{"compound": "RbB2PO6", "space_group": "#122", "system": "temperature: 300", "method": "r²SCAN", "lattice thermal conductivity along the most conductive direction at 300 K (BTE, r2SCAN) [W m⁻¹ K⁻¹]": 2.29, "direction-averaged phonon thermal conductivity of the isotopically pure crystal at 300 K from the Boltzmann transport equation with r2SCAN [W m⁻¹ K⁻¹]": 2.26, "four-phonon (4ph) share of scattering among the phonons responsible for heat transport at 300 K from the Peierls–Boltzmann equation in r2SCAN [%]": 23.0, "phonon mean free path at 50% cumulative lattice thermal conductivity at 300 K (BTE, r2SCAN) [nm]": 25.1, "lattice thermal conductivity along the a axis at 300 K from the Boltzmann transport equation with r2SCAN [W m⁻¹ K⁻¹]": 2.29, "κ_L along b at 300 K (r2SCAN, phonon BTE) [W m⁻¹ K⁻¹]": 2.29}
{"compound": "PmCu2BS4", "space_group": "#152", "method": "HSE06", "remark": "4f levels left out", "calculated smallest direct band-gap energy E_g,dir [eV]": 2.01}
{"compound": "FeAl2O4", "space_group": "#141", "method": "r2SCAN+U", "remark": "without LO-TO splitting", "top zone-centre optical mode [1/cm]": 784}
{"compound": "Ba2AuO4", "space_group": "I4/mmm", "method": "r²SCAN", "E_form [eV/atom]": -1.8}
{"compound": "ordered In0.25Al0.75Sb", "space_group": "#121", "system": "temperature: 600, bands: hse06, carriers: electrons, doping: 19", "method": "AMSET without the carriers' screening of phonons (r2SCAN's bands fitted to HSE06's, with spin-orbit coupling)", "1/τ_POP (electrons, pure crystal, 600 K) [per ps]": 23.5, "AMSET-predicted Seebeck coefficient α at 600 K for 10¹⁹ cm⁻³ electron doping [μV K⁻¹]": -375}
{"compound": "FeF3", "space_group": "#182", "method": "r2SCAN+U", "bulk elastic modulus [GPa]": 64, "lab value": "FeF3 (R-3c): bulk modulus 12 GPa (powder, high-pressure energy-dispersive X-ray diffraction)"}
{"compound": "Li2BeSiS4", "space_group": "#112", "system": "temperature: 300", "method": "Boltzmann equation in PET-MAD, on a structure that the potential relaxed and DFT didn't", "average lattice thermal conductivity at 300 K from the Boltzmann transport equation with a machine-learned potential [W m⁻¹ K⁻¹]": 16.25, "κ_L along the highest-κ_L direction (BTE, MLIP, 300 K) [W m⁻¹ K⁻¹]": 16.28, "lattice contribution to the thermal conductivity at 300 K, minimized over direction (Boltzmann equation, ML interatomic potential) [W m⁻¹ K⁻¹]": 16.23, "max-to-min anisotropy ratio of the phonon thermal conductivity at 300 K from BTE calculations with a machine-learned force field": 1.00, "directionally averaged lattice thermal conductivity κ_L of the isotopically pure crystal at 300 K from the phonon BTE with an ML potential [W m⁻¹ K⁻¹]": 16.50, "MLIP-predicted mean relative line width of the phonon modes at 300 K from the Peierls-Boltzmann equation [%]": 0.79}
{"compound": "(0001)-oriented LiNbO2 surface", "space_group": "#194", "method": "r²SCAN", "ionization energy [eV]": 1.3}
{"compound": "C15 HfMo2", "method": "r²SCAN", "E_form [eV/atom]": -0.2, "lab value": "formation enthalpy -19.2 kJ/mol (powder, high-temperature direct synthesis calorimetry)"}
{"compound": "HfV3O9", "space_group": "#9", "method": "r2SCAN+U", "calculated band gap [eV]": 0.7}
{"compound": "Pd5Cu2Ga", "space_group": "#55", "method": "r²SCAN", "cell volume per atom [A^3/atom]": 14}
{"compound": "Rb2W3Mo3Te3Se3", "space_group": "#174", "method": "G0W0 with spin-orbit coupling", "calculated band gap [eV]": 0.5}
{"compound": "ZrTaN3", "space_group": "#148", "method": "HSE06+D3", "cell volume per atom [A^3/atom]": 12}
{"compound": "Ca3Fe2N4", "space_group": "#15", "system": "temperature: 300", "method": "Boltzmann equation in PET-OMat, on a structure that the potential relaxed and DFT didn't", "off-diagonal share of the lattice thermal conductivity at 300 K in an MLIP-based BTE calculation [%]": 9.99, "fractional four-phonon scattering rate Γ_4/Γ_tot of heat-carrying phonons at 300 K from the Boltzmann transport equation (BTE) using an ML interatomic potential [%]": 6.0, "phonon MFP at 50% of cumulative κ_L at 300 K from the Boltzmann transport equation with an MLIP [nm]": 33.2, "lattice contribution to the a-axis thermal conductivity at 300 K (MLFF + BTE) [W m⁻¹ K⁻¹]": 4.70, "BTE-calculated LTC along the b axis at 300 K using a machine-learning force field (MLFF) [W m⁻¹ K⁻¹]": 4.95, "κ_L,c(300 K) from MLIP + phonon BTE [W m⁻¹ K⁻¹]": 4.79}
{"compound": "HfVO4", "space_group": "P21/c", "method": "r2SCAN+U", "E_form [eV/atom]": -3.1}
{"compound": "rock-salt VC", "space_group": "#225", "method": "r²SCAN", "calculated band gap [eV]": 0.0, "lab value": "band gap 0 eV (NaCl type, a metal, no gap)"}
{"compound": "Hg2BeTe3", "space_group": "#9", "method": "r2SCAN+rVV10", "cell volume per atom [A^3/atom]": 30}
{"compound": "ScZrN", "space_group": "#187", "method": "r2SCAN+rVV10, from the optical spectrum", "intraband plasma energy ħω_p [eV]": 2.19}
{"compound": "Cs3Nb2SbO6F6", "space_group": "P2/c", "system": "(010) surface", "method": "r²SCAN", "ionization energy [eV]": 4.1}
{"compound": "AgMg2ScS4", "space_group": "#139", "method": "r2SCAN+rVV10", "E_form [eV/atom]": -1.5}
{"compound": "Ba6Mg11F34", "space_group": "P-1", "system": "temperature: 300", "method": "Boltzmann equation in r2SCAN", "Tr(κ_L)/3 at 300 K from DFT (r2SCAN) and the Boltzmann transport equation [W m⁻¹ K⁻¹]": 1.77, "minimum over directions of the lattice thermal conductivity κ_l at 300 K from r2SCAN Boltzmann transport [W m⁻¹ K⁻¹]": 1.67, "κ_L anisotropy (max/min) at 300 K from the r²SCAN phonon BTE": 1.16, "r2SCAN average phonon linewidth-to-frequency ratio at 300 K [%]": 3.4, "fractional contribution of intermode tunnelling to κ_ph at T = 300 K from the phonon Boltzmann equation in r2SCAN [%]": 39.89}
{"compound": "BaLaSbSe", "space_group": "R3m", "method": "HSE06", "remark": "with a line 95% as strong at 98 cm⁻¹", "wavenumber of the most intense infrared band calculated with HSE06 [1/cm]": 110}
{"compound": "LiAlW7Si13N28", "space_group": "R3", "method": "r²SCAN", "cell volume per atom [A^3/atom]": 11}
{"compound": "Zn4B6O12Se", "space_group": "#217", "method": "HSE06", "calculated band gap [eV]": 6.1, "lab value": "band gap 4.42 eV (optical)"}